Compound & Symmetry & Case & Theory & Result & experiment \\
\hline
Ba3Sr4 & I4/mmm, no. 139 & - & r²SCAN & lattice constant a 4.993 Å; lattice constant c 33.59 Å & - \\
Cu4Ni4Sr3 & I-42m, no. 121 & point defect Ca_{Sr}, 1 in 9 & r²SCAN & lattice constant a 7.356 Å; lattice constant c 7.386 Å; mean distance from the doped site to its 8 nearest neighbours 3.012 Å; change in volume per atom -0.844 % & - \\
AsP2Sb3Sc6 & C2/m, no. 12 & - & r²SCAN & lattice constant a 6.825 Å; lattice constant b 11.81 Å; lattice constant c 6.986 Å & - \\
TiRhPtAu & I-4m2 & Li substituting for Au, 1 in 8 & r²SCAN & lattice constant a 4.005 Å; lattice constant c 7.538 Å; mean distance from the doped site to its 12 nearest neighbours 2.723 Å; change in volume per atom -0.945 % & - \\
N3NbTiZr & C2/c, no. 15 & - & r²SCAN & lattice constant a 5.396 Å; lattice constant b 9.422 Å; lattice constant c 5.395 Å; density 7.029 g/cm³; mean distance to the nearest neighbour 2.170 Å; β of the conventional cell 109.3 ° & - \\
Cs2F6Tc & P-3m1, no. 164 & - & r²SCAN & lattice constant a 6.245 Å; lattice constant c 4.981 Å & a = 6.24, c = 4.98 Å (200 K, diffraction) \\
Al2As6BGa3 & P1, no. 1 & point defect Ge_{Al} (site 1 of 2), 1 in 4 & r²SCAN & lattice constant a 3.926 Å; lattice constant b 6.797 Å; lattice constant c 10.37 Å; mean distance from the doped site to its 4 nearest neighbours 2.504 Å; change in volume per atom 0.891 % & - \\
HgS3SeZn3 & Amm2, no. 38 & - & HSE06 & lattice constant a 3.960 Å; lattice constant b 7.946 Å; lattice constant c 11.26 Å; density 5.360 g/cm³; mean distance to the nearest neighbour 2.386 Å; mean distance from Se to its 4 nearest neighbours 2.479 Å & - \\
C54 Si2Ti & - & point defect Cr_{Si}, 1 in 24 & r²SCAN & lattice constant a 4.781 Å; lattice constant b 8.199 Å; lattice constant c 8.557 Å; mean distance from the doped site to its 10 nearest neighbours 2.631 Å; change in volume per atom 0.146 % & - \\
HfS2Se2Ta & - & point defect Sb_{Hf} in a sheet, 1 in 6 & r²SCAN & lattice constant a 3.587 Å; lattice constant b 6.293 Å; height between the outermost atoms 3.170 Å; mean distance from the doped site to its 6 nearest neighbours 2.696 Å; change in area per atom 2.318 % & - \\
HgNaPbSb & F-43m, no. 216 & point defect Bi_{Pb}, 12.5% Bi & r²SCAN & lattice constant a 7.699 Å; mean distance from the doped site to its 8 nearest neighbours 3.311 Å; change in volume per atom 0.119 % & - \\
Hf3Te8Ti & - & freestanding sheet & r²SCAN & lattice constant a 7.915 Å; height between the outermost atoms 3.523 Å & - \\